DFT results

| Formula | Symmetry | Theory | Remark | Result | expt. |
|---|---|---|---|---|---|
| Ga₃Rh₂Ba₂ | P2₁/c, No. 14 | r2SCAN | - | states at the Fermi level 0.62 per eV per atom | - |
| NiScAs | F4̄3m, No. 216 | r2SCAN | - | electron effective mass 0.86 m_e | - |
| Ni₆Y₁₂P | Im3̄, No. 204 | r2SCAN | - | reflectance (450 nm) 51 %; reflectance (550 nm) 48 %; reflectance (633 nm) 48 %; reflectance (650 nm) 48 % | - |
| Zr₆P₂N | C2/m, No. 12 | r2SCAN | - | unscreened plasma energy of free electrons 2.92 eV; least unscreened plasma energy over polarisations 2.09 eV; lowest plasmon 17.97 eV; sunlight absorbed by an opaque piece 46 %; daylight through a 10 nm film 23 %; width of hyperbolic range 0.00 eV | - |
| Na3Ir(NO2)6 | R-3m | r2SCAN | - | nearest neighbours (N–O) 1.23 Å; nearest neighbours (Ir–N) 2.07 Å; nearest neighbours (Na–O) 2.32 Å | - |
| Ti5ZnIn4 | P4/mmm | r2SCAN | - | formation energy -0.3 eV/atom | - |
| ZnIrMnV | F4̄3m, No. 216 | r2SCAN | - | permittivity at 633 nm (ε1) 6.5; permittivity at 633 nm (ε2) 17 | - |
| CuBaBr₃ | P2₁/c, No. 14 | r2SCAN with spin–orbit coupling | - | r2SCAN gap with the coupling 2.90 eV | - |
| cubic perovskite MgNaF₃ | - | r2SCAN shifted to the HSE06 gap | - | refractive index at long wavelengths 1.35; electronic permittivity 1.82; refractive index at 589 nm 1.35; Abbe number 110; onset of direct absorption at 1 per μm 8.81 eV; calculated onset above band gap 0.45 eV | MgNaF3 (Pnma): refractive index = 1.364 (at 589 nm, 298 K, mean refractive index in sodium light) |
| AlGaS₃ | Pnma, No. 62 | r2SCAN | - | quadrupole coupling size (Al) 2.19 MHz; highest NQR line (Al) 0.623 MHz | - |
| KZn(HPO₄)(H₂PO₄)·H₂O | P1̄, No. 2 | HSE06 | - | calculated least direct gap 6.52 eV; calculated band gap with spin-orbit coupling 6.52 eV | - |
| MoNp₃K₄O₁₂ | Im3̄m, No. 229 | r2SCAN | - | electron density of states mass 1.4 m_e; effective density of conduction states at 300 K 4.1e+19 per cm³; distance to the next conduction band of its spin 0.08 eV; distance to the conduction bottom of the other spin 0.07 eV; hole mass 10 m_e; hole density of states mass 7.3 m_e | - |
| Cs2NaRh3F12 | R-3m | r2SCAN | - | mean Bader basin volume (Cs) 38.4 Å³; mean Bader basin volume (Na) 7.7 Å³; mean Bader basin volume (Rh) 12.2 Å³; mean Bader basin volume (F) 14.6 Å³ | - |
| C₁₇H₁₅NO₃ | P1̄, No. 2 | r2SCAN+rVV10 | - | formation energy -0.2 eV/atom | - |
| BiLa₃Se₆ | Cmc2₁, No. 36 | r2SCAN+rVV10 | - | energy above hull 58 meV/atom; cohesive energy 4.96 eV/atom; density 5.98 g/cm³; formation energy with spin-orbit coupling -1.795 eV/atom | - |
| CuLiSbO₄ | Imma, No. 74 | r2SCAN | - | electron mass (along a) 2.1 m_e; electron mass (along b) 4.3 m_e; electron mass (along c) 29 m_e | - |
| PbTl₂Ca₃ | Cmmm, No. 65 | r2SCAN | - | nearest neighbours (Ca–Tl) 3.30 Å; nearest neighbours (Ca–Pb) 3.35 Å | - |
| Ga₄Ni₂Co | I4/mmm, No. 139 | r2SCAN | - | shear modulus 65.0 GPa; Young's modulus 170 GPa; Poisson ratio 0.31; density 8.19 g/cm³; hydrostatic bulk modulus 150 GPa; universal anisotropy index 1.4 | - |
| FrH₅I₂O₆F₄ | P2₁/c, No. 14 | r2SCAN | - | energy above hull 0.0 meV/atom; density 4.27 g/cm³; formation energy with spin-orbit coupling -1.218 eV/atom | - |
| Zr₃Rb₂OF₁₂ | R3̄m, No. 166 | r2SCAN | - | energy above hull 0.0 meV/atom; cohesive energy 5.66 eV/atom; density 4.43 g/cm³ | - |
| CoGe | Pnma, No. 62 | r2SCAN | With all its spins parallel, the crystal lies 55 meV per spin above this order in r2SCAN, which is far less than in the model. So its spins don't follow the model, and none of these values can be relied on | mean spins with what they induce (Co) 0.78 μB | - |
| VRh4Pt | Cmmm | r2SCAN | - | elastic constant (C44) 188 GPa; elastic constant (C55) 195 GPa; elastic constant (C66) 189 GPa | - |
| MgCrB4 | Immm | r2SCAN | - | magnetic moment 0.0 μB/atom | - |
| C₁₃H₉N₅O₅Zn | C2/c, No. 15 | r2SCAN+rVV10 | - | mean Bader charge (Zn) 1.41 e; mean Bader charge (C) 0.48 e; mean Bader charge (O) -0.86 e; mean Bader charge (N) -0.89 e; mean Bader charge (H) 0.13 e | - |